{"compound": "ZrF4 (β polymorph), (100) surface", "system": "reaction ZrI2* + F* + SiI4(g) → ZrI3* + SiFI3(g) at a top Zr atom (originally bonded to 6 F), surface area of 1.54 nm² per cell", "method": "r2SCAN+rVV10", "remark": "not checked against measurements", "ΔE of ligand uptake [eV]": 0.77}
{"compound": "interstitial hydrogen in amorphous InGaZnO4", "system": "H sitting 1.75 Å from the Zn it is bonded to, first O neighbour of H at 2.52 Å, defect in the 0 charge state", "method": "DFT-r2SCAN", "remark": "a learned potential made the glass", "net charge on H by Bader partitioning [e]": -0.10}
{"compound": "the gas-phase dissociative ionization e⁻ + C2H3F → C2H3⁺ + F + 2 e⁻", "system": "parent molecule: fluoroethylene", "method": "ωB97M-V//ωB97X-D3(BJ)", "0 K thermochemical threshold energy [eV]": 13.81}
{"compound": "SiH2Cl2 adsorbed on single-layer WS2 without a substrate", "system": "undissociated, 0.72 molecules/nm²", "method": "RPBE-D3//r2SCAN+rVV10", "remark": "not checked against measurements", "adsorbate binding energy E_b (more negative = stronger binding) [eV]": -0.38}
{"compound": "cubic indium oxide", "system": "Mg substitutional on In, q = +1, S = 1, 6-coordinate In site, mean In–O distance 2.19 Å, near-C1 symmetry", "method": "DFT-HSE06", "remark": "a lower, rearranged state exists", "total indium spin population [electrons]": -0.05, "total magnesium spin population [electrons]": -0.01, "total oxygen spin population [electrons]": 2.06}
{"compound": "reaction Ta((CH3)3CN)(N(CH3)2)3* + H* → Ta((CH3)3CN)(N(CH3)2)2* + HN(CH3)2* on Si-terminated TaSi2(10-12)", "method": "harmonic transition-state theory on RPBE//rev-vdW-DF2", "remark": "the saddle is only one stage's, and another may be higher; DFT didn't follow the whole path", "log₁₀(k_1/s⁻¹), forward step, per site with θ = 1 for each adsorbed reactant, T = 200 °C": 2.0, "log₁₀(k_1/s⁻¹), forward step, per site with θ = 1 for each adsorbed reactant, T = 300 °C": 4.1, "log₁₀(k_1/s⁻¹), forward step, per site with θ = 1 for each adsorbed reactant, T = 400 °C": 5.6, "log10(k_rev/s⁻¹) at 300 °C, per site at unit coverages": -3.9}
{"compound": "cubic aluminum arsenide", "space_group": "No. 216", "system": "under uniaxial tension along [100], all other stress components relaxed", "method": "RPBE", "tensile stress (true) at 15% extension [GPa]": 12.5, "tensile stress (true) at 17.5% extension [GPa]": 14.5, "tensile stress (true) at 20% extension [GPa]": 16.3, "tensile stress (true) at 22.5% extension [GPa]": 18.0, "tensile stress (true) at 25% extension [GPa]": 19.3, "tensile stress (true) at 27.5% extension [GPa]": 20.3}
{"compound": "SiH2Br adsorbed on W(110)", "method": "r2SCAN+rVV10//rev-vdW-DF2", "remark": "the same calculation in rev-vdW-DF2 missed its lab check", "formation energy relative to SiH4(g), HBr(g) and H2(g) [eV]": -3.58}
{"compound": "bare NiAl(110) surface", "system": "reaction MoO2Cl2 → MoOCl2* + O*, supercell area 0.92 nm², p_gas = 10 Pa", "method": "transition-state theory on rev-vdW-DF2//r2SCAN+rVV10", "remark": "this method missed its lab check on sticking probabilities; a structure isn't fully relaxed; other bonds change too; the product can fall back, so it assumes a further step that takes 1 s; with estimated vibrations", "log10 of net reaction events per site per second at 150 °C, disregarding competing reactions": -6.9, "log10 of net reaction events per site per second at 250 °C, disregarding competing reactions": -5.5, "log10 of net reaction events per site per second at 350 °C, disregarding competing reactions": -4.5, "log10 of net reaction events per site per second at 450 °C, disregarding competing reactions": -3.8}
{"compound": "adsorbate-free Ru(0001)", "system": "C atom (in C2H5Zn; bonded to 2 H, C and Zn) of the adsorbed product of the step ZnEt2 → ZnEt* + Et*, 0.99 nm⁻² coverage", "method": "r2SCAN+rVV10", "remark": "the product may have lower forms", "r(C-H) [Å]": 1.09, "bond length d(C-C) [Å]": 1.53, "r(C-Zn) [Å]": 1.96, "Δz above the uppermost heavy atom of the adsorbate-free surface [Å]": 4.0}
{"compound": "OH-terminated α-cristobalite SiO2(101), 4.9 single SiOH/nm²", "system": "reaction O-H* + AlMe3 → O-AlMe2* + CH4 (first ligand exchange), A = 1.63 nm² per surface cell", "method": "r2SCAN+rVV10", "d_Al-O (new bond, final state) [Å]": 1.75}
{"compound": "MoSi2 film grown by thermal ALD from sequential MoF6 and Si2H6 exposures, in that order, on Si-terminated tetragonal-phase MoSi2(112)", "system": "doses: 10 Pa for 2 s then 100 Pa for 10 s, with 5 s purges", "method": "a mean-field microkinetic model on RPBE//rev-vdW-DF2 (worse than guessing on published processes)", "remark": "this model missed its lab check; some by-products' volatility is assumed; saturation is unsure, as dense layers rebuild the surface; no growth of MoSi2; that may be false, as this functional puts deposition too far uphill; not yet steady", "net Mo gain per ALD cycle at a substrate temperature of 100 °C [atoms/nm²]": 0.00, "net Si gain per ALD cycle at a substrate temperature of 100 °C [atoms/nm²]": -0.025, "net Mo gain per ALD cycle at a substrate temperature of 200 °C [atoms/nm²]": 0.00, "net Si gain per ALD cycle at a substrate temperature of 200 °C [atoms/nm²]": 0.00, "net Mo gain per ALD cycle at a substrate temperature of 300 °C [atoms/nm²]": 0.00, "net Si gain per ALD cycle at a substrate temperature of 300 °C [atoms/nm²]": -0.076}
{"compound": "Sc substituting for Al paired with an N vacancy at the 180° domain wall on (21-30) in wurtzite AlN", "system": "IDB* inversion domain boundary, kinks every 2½ unit cells, wall step by motion of these kinks, defect charge +1, positions (0.333, 0.667, 0) and (0.667, 0.333, 0) in units of the nonpolar parent's lattice vectors, 1 defect per 82 Å² of wall", "method": "r2SCAN+rVV10", "remark": "not checked against measurements", "clean-wall barrier for an equal wall area [eV]": 1.025}
{"compound": "h-BN-like GaN with 8.33% Lu substitution on the cation sublattice, layers constrained to be planar", "system": "epitaxial constraint: wurtzite-phase (0001), biaxial strain +1%, single quasirandom configuration, Ga44Lu4N48", "method": "r2SCAN+rVV10", "remark": "not checked against measurements", "energy relative to the wz film [meV per formula unit]": 465.2}
{"compound": "the aqueous conversion of [Ge(C2O4)(OH)2(H2O)2] (octahedral, singlet, ligand bound by 2 carboxyl O) to [Ge(C2O4)(OH)2(H2O)] (trigonal bipyramidal, singlet, ligand bound by 2 carboxyl O)", "system": "balanced by liquid water; ligand, in any protonation state: oxalate", "method": "PBE0-D3(BJ)/SMD//B3LYP-D4 with no outer waters", "remark": "not checked against measurements", "standard Gibbs energy difference (products − reactants) at 25 °C [kJ/mol]": -16.0}
{"compound": "orthorhombic hafnium monosilicide", "space_group": "No. 62", "system": "exactly stoichiometric", "method": "RPBE + transition-state theory with r2SCAN vibrations", "remark": "the same calculation in r2SCAN missed its lab check on diffusion in compounds; a lower path may exist", "-d ln D/d(1/k_BT) at 300 °C, D being the net-transport (not tracer) diffusivity of Hf along b [eV]": 5.14, "base-10 logarithm of the net-transport diffusion coefficient of hafnium along [010], as distinct from its tracer value, in cm²/s at 100 °C": -69.6, "base-10 logarithm of the net-transport diffusion coefficient of hafnium along [010], as distinct from its tracer value, in cm²/s at 300 °C": -45.4, "base-10 logarithm of the net-transport diffusion coefficient of hafnium along [010], as distinct from its tracer value, in cm²/s at 400 °C": -38.7}
{"compound": "monoclinic hafnium oxide", "system": "Al substitutional on Hf, charge 0, spin 1/2, about C1 symmetry, nucleus: Hf with 7 O at 2.03 to 2.29 Å, 2.29 Å from the atom with the most spin", "method": "PBEsol on HSE06 geometries", "remark": "a lower, rearranged state exists; the isotropic part lacks core polarization", "isotropic hyperfine coupling constant of ¹⁷⁷Hf [MHz]": -12.3, "dipolar ¹⁷⁷Hf hyperfine coupling constant T (A∥ = a_iso + 2T) [MHz]": -0.51}
{"compound": "amorphous 2:1:1 indium-gallium-zinc oxide", "system": "In atom (bonded to 5 O at 2.09 to 2.28 Å), defect-free, melt-quenched sample 4", "method": "HSE06 on r2SCAN geometries", "remark": "such values missed their lab check, which had only other elements; a learned potential made the glass", "¹¹⁵In nuclear quadrupole coupling constant (C_Q) [MHz]": 220}
{"compound": "rutile SnO2", "space_group": "P42/mnm", "system": "Al on Sn's site, charge +1, spin 1, about C1 symmetry, nucleus: Sn with 6 O at 2.06 to 2.11 Å, 3.64 Å from the atom with the most spin, mean of 2 alike", "method": "PBEsol on HSE06 geometries", "remark": "not a gapped ground state in this method", "net spin within the atom's Voronoi cell [electrons]": -0.001}
{"compound": "amorphous TiO2 with 4.1 OH per nm²", "system": "reaction O-[C5H13O2Si]* + MoO2Cl2 → O-MoOCl2(O[C5H13O2Si])* at a full inhibitor layer of trimethoxy(propyl)silane (bound by Si(nPr)(OMe)3 + H* → SiC5H13O2* + CH4O; 2.0 per nm²), 1.46 nm² cell, gas at 10 Pa", "method": "transition-state theory on optB88-vdW//r2SCAN+rVV10", "remark": "not checked against measurements; an unconfirmed saddle; one patch of a glass that a learned potential made; with estimated vibrations", "log k (base 10, k in s⁻¹) for the surface reaction from the adsorbed state at 400 °C": -1.5}
{"compound": "cubic aluminum phosphide", "space_group": "No. 216", "system": "C_P at the ISF on the (111) plane, charge state -1, relative to its bulk site on the lower-energy side of the polar fault", "method": "r2SCAN (VASP)", "remark": "not checked against measurements; uncertain by about 0.005 eV from the potential step across the fault", "site energy at 0.4 Å from the fault center toward the anion face (hexagonal stacking) [eV]": 0.038, "E_seg (hexagonal stacking, 2.8 Å from the fault midplane toward the cation face) [eV]": 0.052, "relative defect energy ΔE at a cubic (k) site 3.6 Å from the fault mid-plane towards the anion-polar face [eV]": 0.016, "relative energy of the site with local cubic stacking 5.9 Å from the fault midplane on the cation-face side [eV]": 0.063, "relative defect energy ΔE at a cubic (k) site 9.9 Å from the fault mid-plane towards the anion-polar face [eV]": 0.001}
{"compound": "amorphous oxide of In and Ga in the atomic ratio 1:1", "system": "O atom (bonded to 2 In and 1 Ga; 2.80 Å from the defect) at an O vacancy (charge +2; the missing O was bonded to 2 In and 1 Ga; nearest metals In at 2.2 Å, In at 2.2 Å, Ga at 2.3 Å, Ga at 3.5 Å and Ga at 3.5 Å)", "method": "DFT-r2SCAN", "remark": "such values missed their lab check; a learned potential made the glass", "¹⁷O quadrupolar coupling constant C_Q [MHz]": 5.92, "asymmetry η_Q of the quadrupole coupling tensor": 0.25}
{"compound": "step NH3* + F* → NH2* + HF* on RuAl(100) with Al termination", "method": "r2SCAN+rVV10//rev-vdW-DF2", "remark": "not checked against measurements", "reaction energy at infinite separation of the adsorbed species [eV]": 1.65}
{"compound": "Cu", "space_group": "Fm-3m", "system": "(311) surface, 16.2 Å slab, relaxed in the 1×1 cell, cut between atomic planes 1.08 Å apart", "method": "DFT-r2SCAN", "vacuum work function [eV]": 4.41, "experimental value": "work function 4.42 eV ((311) face)"}